Computed values

## ordered Sc0.8In0.2N (Immm)
DFT-r2SCAN results
lattice constant a: 3.219 Å
lattice constant b: 4.544 Å
lattice constant c: 16.03 Å

## B1 N1 (P-6m2), sheet, 4 layers thick
HSE03 results
remark: doubtful
electron affinity: 1.11 eV
observed: B1 N1 (cubic, F-43m): electron affinity -0.3 eV

## Janus PtSSe, sheet, 2 layers thick
PBE+D3(BJ) results
theoretical band gap: 0.35 eV

## Cd1 Hg4 Se1 Te4 (R3m), (11-20) surface, slab thickness = 9.1 Å
PBE+D3(BJ) results
remark: doubtful: it includes the strain energy of another functional's geometry
surface energy: 0.27 J/m²

## wurtzite AlSb, (11-20) surface, slab thickness = 8.7 Å
HSE06@PBE results
theoretical band gap: 1.86 eV
observed: bulk AlSb (zincblende, F-43m): band gap 1.62 eV

## magnesium scandium gallium oxide Mg2ScGa3O8 (Cm), Pb(Ga) center (site 3 of 3), sublattice concentration 1/6
DFT (LDA) results
remark: doubtful: it includes the strain energy of another functional's geometry
substitution energy: 4.80 eV

## 3R-MoSe2, Cl(Se) center (site 1 of 2), doped with 12.5% chlorine and biaxially strained by -0.75% in the (0001) plane
DFT (LDA) results
theoretical widest gap near the Fermi level: 0.529 eV
theoretical gap between filled and empty levels: 0.000 eV
observed: MoSe2 (3-layer polytype, R3m): optical gap 1.51 eV (nanostructure, 2 layers, photoluminescence)

## NiAl3 intermetallic (C2/m), (010) surface, slab thickness = 6.9 Å
rev-vdW-DF2 results
work function: 4.39 eV

## Ba1 F1 N1 Sr1 (R3m), (11-20) surface, slab thickness = 7.7 Å
HSE06@PBE results
electron affinity: 1.33 eV

## zirconium vanadium carbide ZrVC2 (R-3m), (10-10) surface, slab thickness = 5.4 Å
DFT-PBE results
remark: doubtful: it includes the strain energy of another functional's geometry
surface energy: 3.14 J/m²

## β′-AgZn (Pm-3m)
DFT (LDA) results
theoretical band gap: 0.00 eV
observed: AgZn (phase not stated): band gap 0 eV (metallic, no gap)

## H1 Li1 S1 (Pmc2_1), neutral V(H) center (site 2 of 2), periodic cell with 24 atoms
HSE06@PBE results
theoretical widest gap near the Fermi level: 2.935 eV
theoretical gap between filled and empty levels: 1.145 eV
net spin moment of the cell: 1 μB
largest spin moment on one atom: 0.304 μB

## AlBN2, sheet
PBE+D3 results
electron affinity: 1.37 eV

## AuBe5-type ZrNi5 (F-43m), Hf(Zr) center, sublattice concentration 1/4
DFT-PBE results
lattice constant a: 6.699 Å
mean distance from the doped site to its 16 nearest neighbours: 2.801 Å
change in volume per atom: -0.308 %

## Co3Cl5Br (Cm)
DFT-PBEsol results
remark: doubtful: it includes the strain energy of another functional's geometry
formation energy: -0.55 eV per atom

## 2H-Si0.5Ge0.5, (11-20) surface, H-terminated 5.9 Å slab
DFT-r2SCAN results
distance between the film's outermost nuclei other than H: 3.849 Å
shortest distance between two atoms other than H: 2.384 Å